First-principles data

[HISS] Ti2V2Mn in I4/mmm, (110)-oriented surface, 8.5 Å film: computed band gap = 0.00 eV
[HISS] K2PdF6 in P-3m1, neutral K vacancy, 27-atom cell: computed widest gap near the Fermi level = 4.616 eV, computed gap between filled and empty levels = 0.000 eV, net spin moment of the cell = 1 μB, largest spin moment on one atom = 0.141 μB
[hybrid DFT (HSE06)] Rb4Li4SeSTe2 in I4mm (remark: doubtful: it includes the strain energy of another functional's geometry): energy of mixing from Rb2Li2SeTe and Rb2Li2STe in the P4mm structure = -0.477 meV/atom
[HSE12] Ag2Cu3, (101)-oriented slab, about 8 Å thick, with Ir for the outermost Ag: work function = 4.76 eV
[B3LYP] 2H-WS2: computed widest gap near the Fermi level = 1.988 eV, computed gap between filled and empty levels = 1.988 eV [experiment: band gap 1.35 eV (2H)]
[DFT (PBEsol)] Cd2Zn2S3Se in R3m, point defect Hg_Cd (site 1 of 4), 1 in 12: computed widest gap near the Fermi level = 0.393 eV, computed gap between filled and empty levels = 0.393 eV
[DFT-LDA] NbW3Se4Te4 in Pm: density of states within about 0.4 eV of the Fermi level = 0.383 states/eV per atom
[rVV10] TaWMo2Se8 in Imm2, vanadium atom occupying a Mo lattice site, 1 in 4: substitution energy = 0.06 eV
[DFT (r2SCAN)] Na2CdBr4 in Cmmm: computed band gap = 3.78 eV
[r²SCAN+D3(BJ)] ordered HfSe1.4Te0.6 in P3m1, neutral point defect Vac_Te (site 3 of 3), 45-atom cell, from the pure elements: formation energy = 3.06 eV
[DFT (PBEsol)] Cu2SiS3 in Fdd2, (010)-oriented surface, 11.0 Å film: surface energy = 0.48 J/m2
[HSE06+D3(BJ)] Pt3TeS2Se3 in Cm, 2D sheet, 1 layer: computed band gap = 1.84 eV
[r²SCAN+rVV10] MgHf2O5 in Cmcm, (001)-oriented surface, 5.2 Å film: ionization potential = 5.70 eV
[DFT (PBEsol)] Ba5CaAs6 in Amm2: volume = 33.3 Å³/atom
[hybrid DFT (HSE06)] BaTa2O6 in P-31m: shear modulus (Hill average) = 39.98 GPa, Young's modulus (Hill average) = 105.5 GPa, elastic constant C11 = 229.0 GPa, elastic constant C12 = 121.1 GPa, elastic constant C13 = 48.63 GPa, elastic constant C33 = 97.96 GPa
[hybrid DFT (HSE06)] NaFeP in P4/nmm, (101)-oriented surface, 9.8 Å film (remark: doubtful): work function = 3.86 eV
[DFT (PBEsol)] Sc2Zn2Sn in P4/mbm, (100) surface, 13.6 Å film: surface energy = 1.35 J/m2
[SOGGA] WC-type NbN, point defect Ru_Nb, 1 in 18: density of states within about 0.4 eV of the Fermi level = 0.181 states/eV per atom
[DFT (PBEsol)] Cr8Ru in I4/mmm, (110)-oriented surface, 12.1 Å film: mean distance to the nearest neighbour = 2.402 Å, distance between the film's outermost nuclei = 10.14 Å, shortest distance between two atoms = 2.313 Å
[mBEEF] HfTiMoPd in P4mm: volume = 16.5 Å³/atom
[PET-OMat-S (machine-learned potential)] CaFe3O4 in Pm-3m: bulk modulus = 127 GPa
[HSEsol] Au5Zn2Ga2 in C2/m, (110)-oriented surface, 7.8 Å film: density of states within about 0.2 eV of the Fermi level = 0.277 states/eV per atom
[r²SCAN+D4] CsRbAuP in Ama2, (010) surface, 11.4 Å film: surface energy = 0.54 J/m2
[DFT (r2SCAN)] Ag6Al in C2/m, point defect Au_Ag (next to 11 Ag and 1 Al), 1 in 24: substitution energy = -0.28 eV
[r²SCAN+SOC] YAu5 in F-43m: density of states within about 0.4 eV of the Fermi level = 0.472 states/eV per atom
[DFT (PBEsol)] In3PAs2 in Imm2: lowest optical phonon at the zone centre (negative if imaginary) = 53.50 cm⁻¹
[DFT (r2SCAN)] Mo2Re2S5Te3 in Pm, point defect As_S (site 4 of 5), 1 in 10: density of states within about 0.4 eV of the Fermi level = 0.379 states/eV per atom
[DFT-LDA] ordered MgS0.5Se0.5 in Pmmn, (010)-oriented surface, 5.3 Å film: ionization potential = 5.43 eV
[hybrid DFT (HSE06)] B2PAs in I-42d: computed band gap = 1.86 eV
[DFT (r2SCAN)] HfCrP in Pnma, (001)-oriented surface, 14.9 Å film (remark: doubtful: it includes the strain energy of another functional's geometry): surface energy = 2.42 J/m2
[r²SCAN+SOC] Mg8LaZn4 in I4/mmm, neutral H interstitial, 52-atom cell, from the pure elements (remark: doubtful: it includes the strain energy of another functional's geometry): formation energy = -0.30 eV
[MACE-MPA-0 (machine-learned potential)] MoCoGa in F-43m, (110) surface, 11.8 Å film: surface energy = 2.00 J/m2